At the GGA-PBEsol level, tetragonal Co<sub>2</sub>AgZn<sub>9</sub> (No. 123) shows a density of states within about 0.4 eV of the Fermi level of 0.458 states/eV per atom.
According to LDA, triclinic Nb<sub>2</sub>W<sub>2</sub>Se<sub>5</sub>Te<sub>3</sub> (No. 1) has a density of states within about 0.4 eV of the Fermi level of 0.545 states/eV per atom.
At the r²SCAN+SOC level, a (100) slab of orthorhombic CaAu<sub>2</sub>Al (No. 62) (7.5 Å slab) (remark: doubtful: it includes the strain energy of another functional's geometry) shows a surface energy of 1.23 J/m2.
According to GGA-PBEsol, tetragonal SrCaSO (No. 109) has a volume of 20.2 Å³/atom.
According to r²SCAN, Mg2Zn4Se5Te (Cm) has a volume of 24.9 Å³/atom.
According to HSE, the (001) surface of FrVTe2 (C2/c) (8.5 Å film) has a net magnetic moment of 0.50 μB/atom.
According to r²SCAN, a (110) slab of orthorhombic YTaN<sub>2</sub>O (No. 26) (9.4 Å slab) has a calculated band gap of 2.80 eV. In experiments on bulk YTaN2O (alloy, Pnma), the band gap is 2.1 eV (diffuse reflectance).
At the SCAN level, tetragonal Ti<sub>3</sub>Ta<sub>2</sub>NbRu<sub>6</sub> (No. 99) shows a density of states within about 0.4 eV of the Fermi level of 1.009 states/eV per atom.
At the GGA-PBEsol level, V substituting for Si in La2SiO5 (P21/c) (1 in 4) shows a net spin moment of the cell of 1 μB and a largest spin moment on one atom of 0.649 μB.
At the TM level, ScAgTiSeS3 (C2/m) (remark: doubtful: it includes the strain energy of another functional's geometry) shows a formation energy of -1.25 eV/atom.
At the GGA-PBEsol level, a neutral Zn-on-Bi antisite in La2CoZnBi (P4/mmm) (30-atom cell) shows a mean outward shift of the defect site's first shell of neighbours of 0.015 Å and a largest shift of a host atom of 0.031 Å.
At the GGA-PBEsol level, a (110) slab of cubic CoCuAl<sub>2</sub> (No. 225) (10.2 Å slab) shows a density of states within about 0.2 eV of the Fermi level of 0.611 states/eV per atom.
According to rVV10, a neutral Hf self-interstitial (Hf<sub>i</sub>) in monoclinic HfZrS<sub>3</sub>Te (No. 10) (24-atom supercell, elemental reference states) has a formation energy of -1.11 eV.
According to r²SCAN, a (001) slab of monoclinic Y<sub>2</sub>O<sub>3</sub> (22.5 Å slab) has a calculated smallest direct gap of 1.287 eV. Experimentally, bulk Y2O3 (Ia-3) has a band gap of 5.6 eV (approximate).
According to r²SCAN+rVV10, the (110) surface of TiIr2In (P4/mmm) (8.4 Å film) has a work function of 4.66 eV.
At the LDA level, famatinite Cu3SbS4 (I-42m) shows a density of states within about 0.4 eV of the Fermi level of 0.296 states/eV per atom.
At the r²SCAN+D3(BJ)-ATM level, a (010) slab of monoclinic RbHgF<sub>2</sub>Br (No. 11) (9.7 Å slab) shows a calculated smallest direct gap of 2.928 eV.
At the GGA-PBEsol level, orthorhombic Y<sub>3</sub>Ir (No. 62) shows a density of states within about 0.4 eV of the Fermi level of 1.031 states/eV per atom.
At the HSE level, neutral antisite S on the Sn sublattice (S<sub>Sn</sub>) in triclinic Pb<sub>3</sub>SnS<sub>4</sub> (No. 2) (cell size N<sub>atoms</sub> = 32) shows a mean outward shift of the defect site's first shell of neighbours of 0.313 Å and a largest shift of a host atom of 0.759 Å.
According to GAM, the (100) surface of CdZn2Te3 (Cmc21) (19.7 Å film) (remark: doubtful: it includes the strain energy of another functional's geometry) has a surface energy of 0.14 J/m2.
According to HSE, a neutral Au monovacancy (V<sub>Au</sub>) (12-fold site) in triclinic LaAu<sub>9</sub>Zn<sub>3</sub> (No. 2) (cell size N<sub>atoms</sub> = 26) has a density of states within about 0.4 eV of the Fermi level of 0.291 states/eV per atom.
According to r²SCAN+D3(BJ)-ATM, a (100) slab of tetragonal Ti<sub>3</sub>Ru<sub>4</sub>Al (No. 139) (6.4 Å slab) has a surface energy of 3.04 J/m2.
At the GGA-PBEsol level, a neutral Ru vacancy in Ti5Ru4Cu (P4/m) (30-atom cell) shows a density of states within about 0.4 eV of the Fermi level of 0.679 states/eV per atom.
According to r²SCAN+rVV10, a (11-20) slab of rhombohedral Hf<sub>2</sub>PtNiSi<sub>2</sub> (No. 160) (10.4 Å slab) has an ionization energy of 4.19 eV.
At the r²SCAN+rVV10 level, monoclinic Lu<sub>2</sub>Si<sub>2</sub>O<sub>7</sub> (No. 14) shows a formation energy of -3.54 eV/atom.
At the r²SCAN level, an As-for-Te substitution (As<sub>Te</sub>) (next to 2 Cd and 2 Hg) in triclinic Cd<sub>5</sub>Hg<sub>3</sub>Se<sub>6</sub>Te<sub>2</sub> (No. 1) (1 out of 4) shows a substitution energy of 1.30 eV.
According to GGA-PBEsol, a (100) slab of orthorhombic In<sub>2</sub>Sn<sub>5</sub> (No. 71) (8.4 Å slab) (remark: doubtful: the cell's symmetry or starting geometry may have kept it from a lower structure) has a distance between the film's outermost nuclei of 6.968 Å.
According to r²SCAN+D3(BJ), a sheet of pyrophyllite dehydroxylate (Al<sub>2</sub>Si<sub>4</sub>O<sub>11</sub>) (1L) has a cleavage energy of 0.25 J/m2.
At the GAM level, a (010) slab of orthorhombic ordered Mg<sub>0.5</sub>Zn<sub>0.5</sub>Se (No. 33) (8.2 Å slab) (remark: doubtful: it includes the strain energy of another functional's geometry) shows a surface energy of 0.31 J/m2.
At the r²SCAN+SOC level, the (010) surface of Pt4Pd3 (Immm) (7.8 Å film) shows a density of states within about 0.2 eV of the Fermi level of 1.591 states/eV per atom.
At the HSE level, neutral Li at an interstitial site (Li<sub>i</sub>) in tetragonal GaGe<sub>2</sub>Sb (No. 122) (32-atom supercell, elemental reference states) (remark: doubtful: it includes the strain energy of another functional's geometry) shows a formation energy of 0.16 eV.
According to HSE, O substituting for N (site 1 of 3) in Hf2Zr4CN5 (Pmmm) (1 in 20) has a substitution energy of -1.27 eV.